## AgF$_{6}$KPt (P312, #149)
PBEsol results
remark: doubtful
average electron effective mass: 5.13 mₑ

## C$_{6}$H$_{12}$N$_{3}$OP (R3m, #160), at 8 GPa
r²SCAN results
average electron effective mass: 0.91 mₑ

## Al$_{2}$GaIn$_{2}$N$_{5}$ (I$\bar{4}$m2, #119)
PBEsol results
average electron effective mass: 0.15 mₑ

## Cd4SSe2Te (P-4m2), -1% uniaxial strain along [001]
r²SCAN results
average electron effective mass: 0.10 mₑ

## CO$_{2}$ (C2/c, #15), at 6 GPa
EV93 results
remark: doubtful
average electron effective mass: 0.85 mₑ

## AgC$_{2}$N$_{3}$ (Cmcm, #63), +1% uniaxial strain along [001]
LAK results
average electron effective mass: 0.44 mₑ

## Cl$_{6}$In$_{2}$KY (R3, #146), +1.5% shear strain between [1-100] and [0001]
r²SCAN results
remark: doubtful
average electron effective mass: 0.98 mₑ

## 3R-MoSe$_{2}$ (R3m, #160), -2% uniaxial strain along [0001]
LDA (VWN) results
average electron effective mass: 0.56 mₑ
expt.: MoSe2 (1H monolayer, P63/mmc): electron mass 0.8 m_e (monolayer, temperature dependence of Shubnikov-de Haas oscillation amplitude)

## C$_{16}$H$_{2}$Br$_{2}$F$_{10}$N$_{4}$ (P$\bar{1}$, #2), at 4 GPa
HSE06+D3 results
remark: doubtful
average electron effective mass: 3.86 mₑ

## BrI$_{3}$Na$_{2}$Sn (I4mm, #107)
GLLB-SC results
average electron effective mass: 0.19 mₑ

## ZrTi3Ni4In2Sb2 (C2)
HSE06 results
remark: doubtful
average electron effective mass: 0.45 mₑ

## As$_{2}$BiCa$_{4}$Mg$_{2}$Sb (Cm, #8)
PBEsol+D3 results
average electron effective mass: 0.29 mₑ

## LaLi$_{2}$NaP$_{2}$ (P$\bar{3}$m1, #164)
r²SCAN results
average electron effective mass: 0.49 mₑ

## GaO$_{2}$SbSe (P4mm, #99)
PBEsol+D3(BJ) results
average electron effective mass: 0.27 mₑ

## palmierite-type O$_{8}$Sr$_{3}$V$_{2}$, +1% biaxial strain in the (10-10) plane
PBEsol results
remark: doubtful
average electron effective mass: 1.99 mₑ

## AlLiMg$_{2}$Se$_{4}$ (I$\bar{4}$2m, #121)
EV93 results
average electron effective mass: 0.27 mₑ

## Ge3Bi2Te6 (R-3m), +1.8% shear strain between [1-100] and [0001]
LDA results
average electron effective mass: 0.09 mₑ

## AgSSeY (P2$_{1}$, #4), at 4 GPa
r²SCAN results
average electron effective mass: 0.51 mₑ

## O$_{8}$PSc$_{2}$Ta (Cmmm, #65), at 6 GPa
PBEsol results
average electron effective mass: 1.00 mₑ

## Au$_{2}$BaO$_{2}$ (I4$_{1}$/amd, #141)
r²SCAN results
average electron effective mass: 0.35 mₑ

## LiO$_{3}$U (R$\bar{3}$c, #167)
HSE06 results
average electron effective mass: 1.59 mₑ

## Zn7MgSe7Te (P3m1)
PBEsol results
average electron effective mass: 0.10 mₑ

## CuLa$_{3}$S$_{7}$Zr (P6$_{3}$, #173), +2.4% biaxial strain in the (10-10) plane
PBEsol results
average electron effective mass: 0.99 mₑ

## O$_{5}$V$_{2}$ (P$\bar{1}$, #2)
rVV10 results
average electron effective mass: 2.89 mₑ